DFT results

| Formula | Space group | System | Theory | Remark | Result | lab value |
|---|---|---|---|---|---|---|
| CsMnI3 | P63/mmc | +2% biaxial strain in the (0001) plane | r²SCAN | - | calculated smallest direct gap 2.868 eV | - |
| rhombohedral ordered Ga1.5Al0.5O3 | R3 | (0001) biaxial strain, ε = +1.5% | PBE | - | calculated smallest direct gap 2.885 eV | Ga1.5Al0.5O3 (alloy, monoclinic beta, C2/m): band gap = 5.15 eV (film, XPS energy loss onset) |
| tetragonal NaAg2SbTe4 | I-42m | - | B3LYP | - | calculated smallest direct gap 1.232 eV | - |
| tetragonal Ba2ZrSnO6 | P4/mmm | P = 8 GPa, relaxed from Amm2 | PBEsol | - | calculated smallest direct gap 4.166 eV | BaZr0.5Sn0.5O3 (alloy, Pm-3m) at ambient pressure: band gap = 4.2 eV (UV-vis diffuse reflectance at room temperature) |
| orthorhombic ordered W0.5Mo0.5O3 | Pmm2 | - | HSE06@PBE | - | calculated smallest direct gap 2.386 eV | - |
| tetragonal B2PN | P-4m2 | -2.4% biaxial (001) strain at constant perpendicular cell length | GW (G0W0 from PBE) | - | calculated smallest direct gap 1.156 eV | - |
| Sn3TiS4Se4 | P3m1 | - | GLLB-SC | - | calculated smallest direct gap 0.983 eV | - |
| MgLu2O4 | I4/mmm | - | HSE06@PBE | - | calculated smallest direct gap 5.063 eV | - |
| hexagonal ZnS | - | uniaxially strained by +1% along [0001] | HSE06@PBE | - | calculated smallest direct gap 3.148 eV | unstrained ZnS (2H, P63mc): band gap = 3.91 eV (2 K, gap at Gamma) |
| tetragonal SnMgO2 | P4mm | - | r²SCAN+D3(BJ) | - | calculated smallest direct gap 2.493 eV | - |
| tetragonal CuIn5Se8 | P-42m | - | PBE | doubtful: the gap is so narrow that the bands may be crossed or inverted | calculated smallest direct gap 0.143 eV | CuIn5Se8 (P-42m): band gap = 1.32 eV (film) |
| monoclinic Th2FeS5 | C2/c | ferromagnetic (001) sheets with alternating magnetization | HSE06 | - | calculated smallest direct gap 2.484 eV; largest local magnetic moment (spin contribution) 3.482 Bohr magnetons | - |
| MgCdS2 | R-3m | at 12 GPa | GW (G0W0 from PBE) | - | calculated smallest direct gap 2.799 eV | - |
| Y2O3 | P-3m1 | on the lattice of La2O3 | LDA | - | calculated smallest direct gap 3.462 eV | unstrained Y2O3 (bixbyite, Ia-3): band gap = 5.5 eV |
| Na3TaNb2O9 | P-3m1 | - | HSE06@PBE | - | calculated smallest direct gap 3.853 eV | - |
| K2PtC2 | P-3m1 | - | TPSS | - | calculated smallest direct gap 1.019 eV | - |
| Cd5STe4 | R3m | +1.6% uniaxial strain along [11-20] | vdW-DF-C09 | - | calculated smallest direct gap 0.294 eV | - |
| CdCl2 | P42/nmc | - | revPBE+D3(BJ) | - | calculated smallest direct gap 2.761 eV | CdCl2 (R-3m): band gap = 6.4 eV (single crystal, near-normal-incidence reflectance) |
| HfSnO4 | P-3m1 | at 2 GPa | HSE06@PBE | - | calculated smallest direct gap 4.054 eV | - |
| hexagonal SbCl3 | P63 | - | HSE06 | - | calculated smallest direct gap 4.202 eV | - |
| α-PbO2-type SnO2 | Pbcn | - | GW (G0W0 from PBE) | - | calculated smallest direct gap 2.030 eV | SnO2 (Pbcn): band gap = 3.74 eV (film, optical transmission) |
| rhombohedral MoSTe | R3m | (0001) biaxial strain, ε = +1.2% | HSE06@PBE | - | calculated smallest direct gap 1.954 eV | - |
| tetragonal BaTiO3 | P4mm | +1% biaxial strain in the (001) plane | HSE06 | - | calculated smallest direct gap 3.514 eV | unstrained BaTiO3 (tetragonal, P4mm): smallest direct gap = 3.05 eV (single crystal, 298 K, from k^2 extrapolation, optical absorption edge) |
| monoclinic InAl5N6 | Cm | - | PBEsol | - | calculated smallest direct gap 2.589 eV | - |